DFT results

[PBE] C3HfV2 (C2/m): volume = 10.3 Å³ per atom
[r2SCAN] SnNiBr4, sheet: electron affinity χ = 4.96 eV
[PBE] Ta4Nb3C7 (R-3m): electronic density of states near the Fermi level (within about 0.4 eV) = 0.332 states/eV per atom
[LDA] Al5NiW2 (P4/mmm): electronic density of states near the Fermi level (within about 0.2 eV) = 0.576 states/eV per atom, largest atomic spin magnetic moment = 0.000 Bohr magnetons
[LDA] NiAs-type CrSb, no spin (remark: doubtful: it includes the strain energy of another functional's geometry): E − E(FM start) = 80.00 meV per Cr atom
[Stillinger-Weber (force field)] Cd2SSe (P3m1), -2.4% biaxial strain in the (0001) plane: volume = 25.3 Å³ per atom
[GW (G0W0 from PBE)] NaNbO3 (R3m): calculated lowest direct band-gap energy E_dir = 4.919 eV; vs expt.: NaNbO3 (Pbcm): smallest direct gap 4.45 eV (295 K, spectroscopic ellipsometry)
[PBE+D3(BJ)] ordered Sn0.5Ge0.5S0.25Se1.75 (Cm), +1% uniaxial strain along [001]: E_strained − E_unstrained = 0.701 meV/atom, uniaxial tensile stress (negative in compression) = 0.988 GPa
[PBE+D3(BJ)] HfS6SnZr (P3m1): calculated lowest direct band-gap energy E_dir = 1.506 eV
[GFN1-xTB (tight binding)] O2Ti-II (Pbcn): volume = 9.2 Å³ per atom; vs expt.: O2Ti (P42/mnm): volume 10.39 Å³/atom (300 K, diffraction)
[PBEsol] ordered Cd0.5Zn0.5S0.75Se0.25 (P3m1), +1.5% biaxial strain in the (0001) plane (remark: without LO-TO splitting): maximum zone-center phonon frequency (no LO-TO splitting) = 327 cm^-1
[PBEsol] ordered CsSn0.5Ge0.5Br3 (P4/mmm), +2.25% shear strain between [100] and [001]: calculated bandgap energy = 0.00 eV; vs expt.: unstrained CsSn0.5Ge0.5Br3 (alloy, Pm-3m): band gap 1.9 eV (diffuse reflectance)
[HSE06] Fe3GaO6 (R3), on the lattice of InFe3O6: magnetic moment per atom = 0.50 μ_B/atom
[PBE] NaCl-type OV: electronic density of states near the Fermi level (within about 0.2 eV) = 1.240 states/eV per atom, average Fermi velocity = 4.148 10⁵ m/s
[PBEsol] AlGe2O6Ta (Fm-3m), at 7.5 GPa: volume = 10.8 Å³ per atom
[SevenNet-0+D3(BJ) (machine-learned potential)] Al2B3GaN6 (Cm): Hill-averaged shear modulus GH = 112.3 GPa, modulus of elasticity (Hill average) = 293.4 GPa, VRH Poisson's ratio = 0.306, calculated Vickers hardness (empirical relation) = 16.96 GPa, longitudinal sound velocity vl (polycrystalline) = 9.960 km/s, polycrystalline shear wave velocity = 5.269 km/s
[PET-MAD-S 1.6 (machine-learned potential)] IrPtSi4Ti2 (Pm): Hill-averaged shear modulus GH = 43.35 GPa, modulus of elasticity (Hill average) = 118.4 GPa, VRH Poisson's ratio = 0.366, longitudinal sound velocity vl (polycrystalline) = 4.913 km/s, polycrystalline shear wave velocity = 2.259 km/s, ΘD (elastic) = 310.4 K
[rev-vdW-DF2] rock-salt PbSe, +2% uniaxial strain along [110]: volume = 29.6 Å³ per atom; vs expt.: unstrained PbSe (Fm-3m): volume 28.71 Å³/atom (diffraction)
[PBE+D3(BJ)] Mo2NbS8W (Pmm2), -2% uniaxial strain along [100]: E_strained − E_unstrained = 5.091 meV/atom, uniaxial tensile stress (negative in compression) = -4.565 GPa
[PBE] Hf3TiO8 (C222), +2% biaxial strain in the (001) plane: volume = 13.7 Å³ per atom
[rev-vdW-DF2] CuGaO2 (Cmc21): lattice constant a = 3.201 angstrom, cell length b = 5.859 angstrom, lattice parameter c = 9.995 angstrom, D_calc = 5.855 g/cc, average nearest-neighbour interatomic distance = 1.888 angstrom, shortest Ga–X distance (X in the first shell) = 1.837 angstrom; vs expt.: CuGaO2 (R-3m): density 6.034 g/cm³ (X-ray)
[PBE] O4SiZr (Cmmm): ΔHf = -2.82 eV per atom; vs expt.: O4SiZr (zircon, I41/amd): formation enthalpy -2033.4 kJ/mol, or -3.5125 eV/atom (298 K)
[PBEsol] BiCl6K2Rb (Fm-3m), at 1.5 GPa: electron effective mass = 0.59 mₑ
[SevenNet-0 (machine-learned potential)] NaCl-type InTe, -0.5% biaxial strain in the (001) plane: wavenumber of the lowest-lying optical phonon at the Brillouin zone centre (negative if imaginary) = 47.12 cm^-1